Simulation summary

1. MgSc2Ga2 [P4/mbm, tetragonal], Pb-on-Mg substitution, site fraction 1/6: GGA-PBEsol average DOS within approximately ±0.4 eV of the Fermi level 0.646 states/eV per atom
2. Nb3Co4Al5 [Pm]: r²SCAN average DOS within approximately ±0.4 eV of the Fermi level 0.773 states/eV per atom
3. ordered In0.5Al0.5P0.5Sb0.5 [R3m, rhombohedral], S-on-Sb substitution, site fraction 1/7: GGA-PBEsol average DOS within approximately ±0.4 eV of the Fermi level 0.163 states/eV per atom
4. A15 Zr3Sn [Pm-3n], neutral Zr vacancy, 32-atom cell: r²SCAN+rVV10 average DOS within approximately ±0.4 eV of the Fermi level 1.120 states/eV per atom
5. LiAg2 [P-3m1, trigonal]: GGA-PBE average DOS within approximately ±0.4 eV of the Fermi level 0.299 states/eV per atom
6. Na2BaNBr [P4/mmm, tetragonal]: PBE+D3 average DOS within approximately ±0.4 eV of the Fermi level 0.247 states/eV per atom
7. pyrolusite (manganese(IV) oxide): LAK average DOS within approximately ±0.4 eV of the Fermi level 0.029 states/eV per atom, largest on-site spin moment 2.754 μ_B [measured: ordered moment = 2.34 μB (for Mn)]
8. Hf3Si3P8 [Imm2, orthorhombic], neutral P vacancy (site 2 of 4), periodic cell with 28 atoms: GGA-PBEsol average DOS within approximately ±0.4 eV of the Fermi level 0.349 states/eV per atom
9. Ti2TaCo3 [Cm]: r²SCAN average DOS within approximately ±0.4 eV of the Fermi level 0.876 states/eV per atom
10. MnSn2 (manganese distannide) [I4/mcm, tetragonal], Mo-on-Mn substitution, Mo doping level: 25%: AM05 average DOS within approximately ±0.4 eV of the Fermi level 0.697 states/eV per atom, spin polarization near EF -11.68 %, net spin magnetization integrated over the cell 7.001 μ_B, largest on-site spin moment 2.771 μ_B
11. K2Mg5Sn3 [I4/mmm, tetragonal]: r²SCAN average DOS within approximately ±0.4 eV of the Fermi level 0.209 states/eV per atom
12. RuRhAl2 [P4/mmm], Au substituting for Rh, 25% Au: GGA-PBEsol average DOS within approximately ±0.4 eV of the Fermi level 0.225 states/eV per atom